Computed values

At the PBEsol level, Zr4SnC2Sb (P-6m2) shows an electronic density of states near the Fermi level (within about 0.4 eV) of 0.415 states/eV per atom.
At the r2SCAN level, the (110) surface plane of xenotime-type ScAsO4 (film thickness 7.1 Å) shows an EA of 4.21 eV.
At the PBEsol level, MnPdNi4 (P-1) shows a magnetization M of 1.02 Bohr magnetons per atom.
At the PBEsol level, the point defect P(Se) (next to 3 Cd and 1 Hg) in Cd3HgSe2Te2 (Pm) (substitution level 1/8) shows a substitution energy E_sub of 1.59 eV.
At the HISS level, the (101) surface plane of Ti4NiZn (P4/mmm) (film thickness 11.4 Å) shows an electronic density of states near the Fermi level (within about 0.2 eV) of 0.527 states/eV per atom.
At the DD-r2SCANH level, the point defect Va(O) (q = 0) (site 4 of 4) in CsBa2Nb3O10 (P4/mmm) (cell size N_atoms = 32) (remark: doubtful: the moment doesn't fit the electron count, so bands are partly filled on this k-mesh) shows a calculated max. energy gap near EF of 2.101 eV, a calculated E_LUMO − E_HOMO of 0.000 eV, a net magnetic moment of the simulation cell (spin only) of 1 μB and a maximum local spin moment of 0.161 μB. As measured, CsBa2Nb3O10 (P4/mmm) has an optical gap of 3.25 eV (with about 10% of Ba₃Nb₅O₁₅ in the sample, at an unstated temperature, by diffuse reflectance, on a powder).
At the PET-OMAD-S (machine-learned potential) level, Sn3Ge4S3Te4 (Cm) shows a ΔHf of -0.23 eV atom⁻¹.
According to r2SCAN, the point defect Al(Ga) (12-fold site) in SrCoGa5 (P4/mmm) (substitution level 1/20) has an electronic density of states near the Fermi level (within about 0.4 eV) of 0.401 states/eV per atom.
At the PET-MAD-S 1.6 (machine-learned potential) level, BeZnSiGeAs4 (I-4) shows a C44 of 62.33 GPa, a maximum zone-centre vibrational frequency of the computational cell of 508.4 cm-1, an alloy formation enthalpy from the I-4 parent compounds BeZnGe2As4 and BeZnSi2As4 of 1.732 meV per atom, a Hill-averaged Poisson ratio of 0.221, a polycrystalline longitudinal elastic wave velocity vl of 5.334 km/s and a vt (polycrystal) of 3.191 km/s.
According to HSE06, a (111) thin film of MoO2 (~8 Å thick) has an E_vac − E_VBM of 5.99 eV.
According to HSE03+SOC, the (100) surface plane of Hf2CN (P4/nmm) (film thickness 9.7 Å) has a calculated bandgap energy of 0.00 eV.
According to TM, the point defect Li(i) (q = 0) in pyrite-type PdN2 (48-atom supercell, Pd-rich conditions) (remark: doubtful: it includes the strain energy of another functional's geometry) has a formation energy E_f of -0.01 eV.
At the LDA level, YNi4Ga2Al (R-3m) shows a calculated bandgap energy of 0.00 eV.
According to r2SCAN, Ga substituting for Au in AuCu2Zn (I4/mmm) (1 in 8) has a substitution energy E_sub of 0.15 eV.
At the TM level, the point defect Va(O) (q = 0) (2-fold site) in a sheet of CuSO4 (24-atom supercell, referenced to the pure elements) (remark: doubtful: it includes the strain energy of another functional's geometry) shows a formation energy E_f of 2.49 eV.
According to HSE06, an atomically thin sheet of CoC4N2H4Cl2 has an EA of 3.61 eV.